Calculated properties

The (10-10) surface plane of HfTiC2 [R-3m] (3.6 Å film) was studied in DFT (LDA), where its valence band maximum below the vacuum level equals 3.94 eV.
When SnO2 (rutile, P42/mnm) is measured, the ionisation energy is 8.5 eV. Within DFT-PBEsol, the (110) surface plane of rutile tin dioxide (6.8 Å film) is found to have a valence band maximum below the vacuum level of 7.80 eV.
Within DFT-PBEsol, the (11-20) surface plane of PbSnSSe [P3m1] (4.1 Å film) is found to have a valence band maximum below the vacuum level of 4.88 eV.
A freestanding sheet of InGaSSe [R3m] (4 layers) was studied in r2SCAN+rVV10 (remark: doubtful), where its valence band maximum below the vacuum level equals 4.75 eV.
A film with its surfaces parallel to the (001) planes of germanium dioxide (GeO2) (about 7 Å thick, with Sn for the outermost Ge) was studied in HSE06@PBE, where its valence band maximum below the vacuum level equals 7.07 eV.
Within DFT (LDA), a freestanding sheet of SnHfO3 [R-3] (1 layer) is found to have a valence band maximum below the vacuum level of 5.73 eV.
Within WC, the (11-20) surface plane of SrCuSb [P63/mmc] (6.7 Å film) is found to have a valence band maximum below the vacuum level of 3.57 eV.
Within HSE06@PBE, a sheet of Sn2SeTe [P21/m] (1 layer) is found to have a valence band maximum below the vacuum level of 4.45 eV.
The (010) surface of Sc2TiSiO7 [Cm] (4.3 Å film) was studied in HSE03, where its valence band maximum below the vacuum level equals 6.15 eV.
In the lab, the (110) surface of GaP (F-43m) shows an ionisation energy of 5.98 eV (single crystal, (110) face, 1x1 surface). The (110) surface of zinc-blende GaP [F-43m] (7.7 Å film) was studied in PBE+D3(BJ), where its valence band maximum below the vacuum level equals 5.37 eV.
A neutral S vacancy (site 2 of 3) in a sheet of W4SeS7 (36-atom cell) was studied in DFT-PBE (remark: doubtful), where its valence band maximum below the vacuum level equals 5.57 eV.
In the lab, MgO (Fm-3m) shows an ionisation energy of 6.7 eV (MIES). Within r2SCAN+D4, the (110) surface plane of B1 magnesium oxide (10.5 Å film) is found to have a valence band maximum below the vacuum level of 4.81 eV.